{"formula": "BaCe₂MnS₅", "sg": "I4/mcm", "xc": "r²SCAN", "n(Ba 5p) per atom summed over filled states": 6.0, "occupied Ba 5p band centre relative to the VBM [eV]": -13.53, "n(Ce 5d) per atom summed over filled states": 1.8, "n(Ce 4f) per atom summed over filled states": 1.2, "occupied Ce 4f band centre relative to the VBM [eV]": -0.36, "n(Mn 3d) per atom summed over filled states": 5.3}
{"formula": "TiBi", "sg": "P4/nmm", "xc": "r2SCAN+rVV10", "real part ε1 of the complex permittivity for 633 nm light": 2.3, "ε2 at 633 nm": 16}
{"formula": "Ta₆Nb₅Pt", "sg": "Immm", "xc": "r²SCAN", "unscreened intraband plasma energy [eV]": 5.70, "smallest principal Drude plasma energy ħω_p [eV]": 5.06, "position of the lowest plasmon resonance [eV]": 14.35, "quasi-static Q_LSPR (−ε1/ε2) at 633 nm": 0.37, "αs (opaque sample) [%]": 33, "light transmittance τv of a 10 nm layer [%]": 22}
{"formula": "NbPtB", "sg": "Cmcm", "xc": "r²SCAN", "distance between nearest boron atoms [Å]": 1.80, "shortest Pt–B distance [Å]": 2.30, "shortest Nb–B distance [Å]": 2.43}
{"formula": "ThPdBeSi₂", "sg": "I4̄m2", "xc": "r²SCAN", "distance between nearest silicon atoms [Å]": 2.40, "shortest Be–Si distance [Å]": 2.42, "shortest Pd–Si distance [Å]": 2.42, "shortest Th–Si distance [Å]": 3.13}
{"formula": "La6NiRuIn2", "sg": "R-3", "xc": "r²SCAN", "Fermi-level density of states [per eV per atom]": 0.83}
{"formula": "Sc₃RuPt₂", "sg": "P4/mmm", "xc": "r²SCAN", "shear modulus [GPa]": 64.8, "E-modulus [GPa]": 171, "Poisson coefficient": 0.32, "calculated density [g/cm³]": 10.1, "inverse volume compressibility [GPa]": 155, "universal elastic anisotropy index": 0.07}
{"formula": "KB₅O₇(OH)₂·H₂O", "sg": "P2₁/c", "xc": "r2SCAN+rVV10", "average volume per atom [A^3/atom]": 9.7, "observed": "volume = 10.09 Å³/atom (293 K, diffraction)"}